Simulation summary

r²SCAN+U gives orthorhombic bixbyite Mn$_{2}$O$_{3}$ a largest atomic moment of 3.43 μB, a magnetisation of 1.76 T and a lead of parallel spins over the best other order of 10 meV per magnetic atom. In the lab, it shows an ordered moment of 3.5 μB (for Mn, 2 K, neutron powder diffraction).

HSE06, with r²SCAN's spin-orbit correction predicts that the cadmium beryllium telluride Cd$_{4}$BeTe$_{5}$ (I$\bar{4}$) has a calculated band gap in the cell of 1.72 eV.